First-principles data

PBEsol on HSE06 bands + spin-orbit coupling predicts that AlBNP [P3m1] has an orientation-averaged electron mobility at room temperature of 369.9 cm²/Vs, a mobility of electrons within the basal plane at room temperature of 307.1 cm²/Vs, an electron mobility μe in the c direction at room temperature of 495.8 cm²/Vs, an average electron mobility in the strained plane at room temperature of 307.1 cm²/Vs, an electron mobility μe normal to the strain plane at room temperature of 495.8 cm²/Vs and a directionally averaged hole mobility at room temperature of 192.7 cm²/Vs.
PBEsol on HSE06 bands + spin-orbit coupling predicts that Al3PAs2 [I-4m2] ((001) biaxial strain, ε = +2%) has an orientation-averaged electron mobility at room temperature of 564.5 cm²/Vs, an average electron mobility in the strained plane at room temperature of 712.5 cm²/Vs, an electron mobility μe normal to the strain plane at room temperature of 268.5 cm²/Vs, a directionally averaged hole mobility at room temperature of 321.2 cm²/Vs, a μh (strain-plane average, 300 K) of 266.9 cm²/Vs and a mobility of holes along the normal to the strained plane at room temperature of 430.0 cm²/Vs.
PBEsol on HSE06 bands + spin-orbit coupling gives ScAl3N4 [P3m1] ((0001) biaxial strain, ε = -1%) an orientation-averaged electron mobility at room temperature of 40.58 cm²/Vs, an average electron mobility in the strained plane at room temperature of 60.74 cm²/Vs, an electron mobility μe normal to the strain plane at room temperature of 0.256 cm²/Vs, a directionally averaged hole mobility at room temperature of 54.77 cm²/Vs, a μh (strain-plane average, 300 K) of 52.98 cm²/Vs and a mobility of holes along the normal to the strained plane at room temperature of 58.34 cm²/Vs.
PBEsol on HSE06 bands + spin-orbit coupling gives BaIn2P2 [R-3m] an orientation-averaged electron mobility at room temperature of 1807 cm²/Vs, a mobility of electrons within the basal plane at room temperature of 1678 cm²/Vs, an electron mobility μe in the c direction at room temperature of 2067 cm²/Vs, a directionally averaged hole mobility at room temperature of 641.5 cm²/Vs, an in-plane (ab) hole mobility at room temperature of 347.7 cm²/Vs and a μh (∥ c, 300 K) of 1229 cm²/Vs.
PBEsol on HSE06 bands + spin-orbit coupling predicts that Al3AsSb2 [I-4m2] has an orientation-averaged electron mobility at room temperature of 1848 cm²/Vs, a mobility of electrons within the basal plane at room temperature of 1982 cm²/Vs, an electron mobility μe in the c direction at room temperature of 1579 cm²/Vs, an average electron mobility in the strained plane at room temperature of 1982 cm²/Vs, an electron mobility μe normal to the strain plane at room temperature of 1579 cm²/Vs and a directionally averaged hole mobility at room temperature of 632.6 cm²/Vs.
PBEsol on HSE06 bands + spin-orbit coupling predicts that SnS [Pnma] has an orientation-averaged electron mobility at room temperature of 308.1 cm²/Vs, a longitudinal electron mobility (parallel to stress, 300 K) of 241.8 cm²/Vs, an average μe perpendicular to the stress direction at room temperature of 341.2 cm²/Vs, a directionally averaged hole mobility at room temperature of 264.0 cm²/Vs, a μp (∥ stress, 300 K) of 309.7 cm²/Vs and a mean transverse hole mobility μh (⊥ loading axis, T = 300 K) of 241.2 cm²/Vs. In the lab, SnS (Pnma) shows an electron mobility of 92 cm²/(V s) (single crystal, 1.7e+18 carriers per cm³, 298 K, n-type, S-deficient SnS1-x (Sn:S about 1:0.96)) and a hole mobility of 90 cm²/(V s) (single crystal, 1e+18 carriers per cm³, 300 K, p-type).
PBEsol on HSE06 bands + spin-orbit coupling predicts that wurtzite BP [P63mc] (+0.5% biaxial strain in the (10-10) plane) (remark: doubtful) has an orientation-averaged electron mobility at room temperature of 3527 cm²/Vs, an average electron mobility in the strained plane at room temperature of 3879 cm²/Vs, an electron mobility μe normal to the strain plane at room temperature of 2824 cm²/Vs, a directionally averaged hole mobility at room temperature of 2633 cm²/Vs, a μh (strain-plane average, 300 K) of 1929 cm²/Vs and a mobility of holes along the normal to the strained plane at room temperature of 4042 cm²/Vs. In experiments on BP (F-43m), the hole mobility is 500 cm²/(V s) (1e+18 carriers per cm³, 295 K). In experiments on unstrained BP (F-43m), the electron mobility is 40 cm²/(V s) (300 K).
PBEsol on HSE06 bands + spin-orbit coupling gives alpha-NaFeO2-type SrHfN2 ((0001) biaxial strain, ε = +1%) (remark: doubtful) an orientation-averaged electron mobility at room temperature of 256.3 cm²/Vs, an average electron mobility in the strained plane at room temperature of 255.3 cm²/Vs, an electron mobility μe normal to the strain plane at room temperature of 258.3 cm²/Vs, a directionally averaged hole mobility at room temperature of 129.6 cm²/Vs, a μh (strain-plane average, 300 K) of 160.7 cm²/Vs and a mobility of holes along the normal to the strained plane at room temperature of 67.51 cm²/Vs.